Computed values

Compound; Space group; Case; Theory; Volume [Å³ per atom]; experiment
In2Ga2STe5; Cm; -; SevenNet-l3i5 (machine-learned potential); 33.8; -
Ba2YbTaO6; Fm-3m, No. 225; -; PET-OMat-S (machine-learned potential); 15.1; volume 14.77 Å³/atom (diffraction)
C16H4Cl4N4; P-1, No. 2; -; r²SCAN+D3(BJ); 12.5; volume 12.89 Å³/atom (296 K, diffraction)
Ti2Se3; R-3m, No. 166; +1% uniaxial strain parallel to [11-20]; r²SCAN+rVV10; 20.6; -
SnC; P3m1; -; PBEsol; 15.9; -
Sc4CoPt2Pd; R-3m, No. 166; -; PBEsol; 16.7; -
MgZrNi4; F-43m, No. 216; -; HSEsol; 12.7; -
RbLiSe; P4/nmm, No. 129; -1.2% uniaxial strain parallel to [100]; r²SCAN+D3(BJ); 25.7; -